DFT results

Calculations on the AlZnSc2(110) surface (space group P4/mmm, #123) (7.0 Å thick film) with mBEEF (remark: doubtful: it includes the strain energy of another functional's geometry) yield a specific surface energy of 1.38 J m-2.
Calculations on the (010) surface of Y2ScAu (space group Imm2) (7.6 Å film) with r2SCAN meta-GGA yield a specific surface energy of 1.05 J m-2.
With r2SCAN meta-GGA, we obtain for ZrNa2TeO6 (space group R-3, #148) a formation energy from the elements of -2.31 eV per atom.
Calculations on the PdPt2Fe3(001) surface (space group P2/m, #10) (19.6 Å thick film) with DFT (PBEsol) yield a specific surface energy of 2.04 J m-2.
Calculations on GeSb4STe6 (space group P-3m1, #164) with r²SCAN+rVV10 yield a lattice parameter along the a axis of 4.221 Å and a cell parameter along the c axis of 23.51 Å.
Experiment gives PdTe (P63/mmc) a volume of 21.17 Å³/atom (diffraction). Calculations on kotulskite (PdTe) with rev-vdW-DF2 yield an atomic volume of 22.4 A^3/atom.
With r2SCAN meta-GGA, we obtain for CuCoRhIr (space group P3m1, #156) an atomic volume of 12.9 A^3/atom.
With HSE06 hybrid DFT, we obtain for Cu3Au2 (space group Immm, #71) (remark: doubtful: it includes the strain energy of another functional's geometry) a formation energy from the elements of -0.02 eV per atom.
With r2SCAN meta-GGA, we obtain for a neutral vacant palladium site (8-fold site) in Al3Pd5 (space group P6_3/mcm, #193) (Al-rich case, periodic cell with 32 atoms) an E_form of 0.25 eV.
Calculations on a chlorine-on-oxygen substitution in Pb2K2O3 (space group I2_13, #199) (substitution level 1/12) with SevenNet-0 (machine-learned potential) yield a ΔE_sub of 0.47 eV.
Calculations on the KRbSe5(010) surface (space group Cm, #8) (21.0 Å thick film) with rev-vdW-DF2 (remark: doubtful: the cells may differ in a second way, such as a distortion that only some of them made, so their differences needn't come from the stated change) yield a CBM depth below vacuum of 3.63 eV.
With HSE06 hybrid DFT, we obtain for the (110) surface of RuNi4Al5 (space group P4/mmm) (8.2 Å film) (remark: doubtful: it includes the strain energy of another functional's geometry) a specific surface energy of 1.89 J m-2.
With r2SCAN meta-GGA, we obtain for Ta3Mo (space group P-1) a lattice parameter along the a axis of 3.259 Å, a length of lattice vector b of 4.590 Å and a cell parameter along the c axis of 9.700 Å.
Calculations on a neutral boron interstitial defect in Au2RhY (space group P4/mmm, #123) (32-site supercell) with HSE06 hybrid DFT (remark: doubtful) yield an electronic density of states near the Fermi level (within about 0.4 eV) of 0.265 states/eV per atom.
With DFT-LDA, we obtain for an iridium-on-titanium substitution (3-fold site) in Ti8C5 (space group R-3m, #166) (substitution level 1/16) an electronic density of states near the Fermi level (within about 0.4 eV) of 0.519 states/eV per atom.
With DFT (PBEsol), we obtain for Ni5ZrB2 (space group Immm, #71) a bulk modulus B of 242 GPa.
With r2SCAN meta-GGA, we obtain for the SnCo8(100) surface (space group I4/mmm, #139) (11.3 Å thick film) a calculated VBM–CBM gap of 0.00 eV.
Calculations on the Pt2Ir(10-10) surface (space group P-3m1, #164) (16.7 Å thick film) with DFT-LDA yield an electron work function of 5.80 eV.
With DFT (PBEsol), we obtain for Fe substituting for Ni in L12 PtNi3 (space group Pm-3m) (1 in 24) a ΔE_sub of -0.39 eV.
Calculations on a neutral vacant arsenic site (site 5 of 7) in AlGa5InAs7 (space group R3m, #160) (42-atom supercell, elemental reference states) with MACE-MPA-0 (machine-learned potential) yield an E_form of 1.25 eV.
Calculations on a vanadium-on-aluminum substitution (11-fold site) in Al3Cu2 (space group P-3m1, #164) (substitution level 1/18) with r2SCAN meta-GGA yield an electronic density of states near the Fermi level (within about 0.4 eV) of 0.278 states/eV per atom, a spin polarization near the Fermi level of 6.55 %, a M_tot per cell of 3.169 μB and a largest atomic spin magnetic moment of 2.492 μB.
Calculations on the Ge2Te3(11-20) surface (space group R-3m, #166) (6.1 Å thick film) with SevenNet-l3i5 (machine-learned potential) yield a specific surface energy of 0.25 J m-2.
With r²SCAN+rVV10, we obtain for neutral zirconium on the indium site in In2Ni3PdZr2 (space group P-4m2, #115) (32-site supercell) an electronic density of states near the Fermi level (within about 0.4 eV) of 0.640 states/eV per atom.
Calculations on the (11-20) surface of Hf4Sb2AsP (space group P-3m1) (5.7 Å film) with DFT (PBEsol) yield an electronic density of states near the Fermi level (within about 0.2 eV) of 0.392 states/eV per atom.